First-principles data

Q: What does HSE06 give for beta-CsBiS₂?
A: The calculated bandgap is 2.07 eV.
When it is measured, the band gap is 1.43 eV (β, CsSbS2 type).

Task: estimate the HSE06 result for Co₂VO₅ (C2/c, #15).
Answer: calculated bandgap 2.62 eV

Q: What does PBE give for Sc₅Rh (Cmcm, #63)?
A: The calculated bandgap is 0.00 eV.

Task: estimate the PBE result for EuPt₂In (Cmcm, #63).
Answer: calculated bandgap 0.00 eV

Q: What does HSE06 give for thorium oxytelluride (ThOTe) (P4/nmm, #129)?
A: The calculated bandgap is 1.42 eV.
As measured, it has an optical gap of 1.45 eV (at an unstated temperature, by optical absorption, on a single crystal).

Task: estimate the HSE06 result for CsSc(SO₄)₂ (P3̄m1, #164).
Answer: calculated bandgap 6.24 eV

Task: estimate the r2SCAN result for Ti7Ag4 (I4/mmm).
Answer: calculated bandgap 0.00 eV

Task: estimate the r2SCAN result for BaAg₂Pb₂ (I4/mmm, #139).
Answer: calculated bandgap 0.00 eV